## HgGeF6 in No. 148
LDA results
theoretical Eg^dir: 2.646 eV

## Rb2AgAlCl6 (rubidium silver aluminum chloride) in No. 225
vdW-DF2 results
theoretical Eg^dir: 2.184 eV

## TaMnCoAl intermetallic in No. 216, under an applied pressure of 4.5 GPa
r²SCAN0 results
theoretical Eg^dir: 2.557 eV

## tetradymite (Bi2Te2S) in No. 166, sheared by +3.38% between the [1-100] and [0001] axes
HSE06 results
theoretical Eg^dir: 0.731 eV
lab value: unstrained Bi2Te2S (R-3m): band gap = 0.22 eV (polycrystal, from the Seebeck coefficient against temperature)